Computed values

When LiInI4 (space group R-3m) is calculated with PBE+D3(BJ), the average DOS within approximately ±0.4 eV of the Fermi level is 0.653 states/eV per atom.

When Sr2HfNbO6 (space group P4/mmm) is calculated with PBEsol, the E_f is -3.20 eV/atom.

When Ga4Al2Sb2PN3 (space group Pm) (+1.6% uniaxial strain along [001]) is calculated with PBEsol, the calculated bandgap is 0.00 eV.

When Hf2NbMoN4 (space group P3m1) is calculated with PET-OMat-S (machine-learned potential) (remark: without LO-TO splitting), the top zone-centre optical mode is 482 cm^-1.

We ran PBEsol on MnS (space group R-3m) (-2.4% biaxial strain in the (0001) plane) and found that its mean atomic volume is 15.6 Å^3/atom. In experiments on unstrained MnS (F-43m), the volume is 21.95 Å³/atom (diffraction).

When Ti2CN (space group R-3m) ((0001) biaxial strain, ε = +2%) is calculated with LDA, the calculated bandgap is 0.00 eV.

We ran PET-MAD-S 1.6+D3(BJ) (machine-learned potential) on GeSiO4 (space group Cmmm) and found that its mean atomic volume is 8.5 Å^3/atom.

When Hf8C3N3 (space group C2/m) ((001) biaxial strain, ε = -1%) is calculated with optB88-vdW, the average DOS within approximately ±0.4 eV of the Fermi level is 0.441 states/eV per atom.

When Sn2O3 (space group P2_1/c) (fixed Pb2O3 cell) is calculated with PBEsol, the reciprocal of the direction-averaged inverse hole effective mass is 1.560 mₑ.

We ran PBEsol on AlB2-type YB2 ((0001) biaxial strain, ε = +0.8%) and found that its mean atomic volume is 12.0 Å^3/atom. When unstrained YB2 (P6/mmm) is measured, the volume is 11.98 Å³/atom (diffraction).

When Mg3ZnO4 (space group P4/mmm) is calculated with rigid-ion Morse (force field), the GH is 103.5 GPa, the E_VRH is 258.8 GPa, the energy per atom referenced to the R-3m structure is 1.00 meV atom⁻¹, the Poisson's ratio from the Hill-averaged bulk and shear moduli is 0.251, the polycrystalline longitudinal sound velocity is 8.347 km s⁻¹ and the polycrystalline transverse sound velocity is 4.816 km s⁻¹.

We ran PBEsol on Cu3Au-type CdPt3 and found that its average DOS within approximately ±0.2 eV of the Fermi level is 0.904 states/eV per atom and its avg. Fermi velocity vF is 4.375 10⁵ m/s.

When CsCl-type ZnAg is calculated with PBE, the average DOS within approximately ±0.2 eV of the Fermi level is 0.244 states/eV per atom and the avg. Fermi velocity vF is 14.18 10⁵ m/s.

We ran PET-OMat-S (machine-learned potential) on Y3TaO7 (space group Cmcm) ((001) biaxial strain, ε = +1%) and found that its E_strain is 2.331 meV atom⁻¹ and its average in-plane normal stress (+ tensile, − compressive) is 2.738 GPa.

We ran LDA on MoRu (space group P-6m2) ((0001) biaxial strain, ε = -1.2%) and found that its mean atomic volume is 13.8 Å^3/atom.

We ran PBEsol on Hg3GaN (space group Pm-3m) and found that its E_f is 0.77 eV/atom.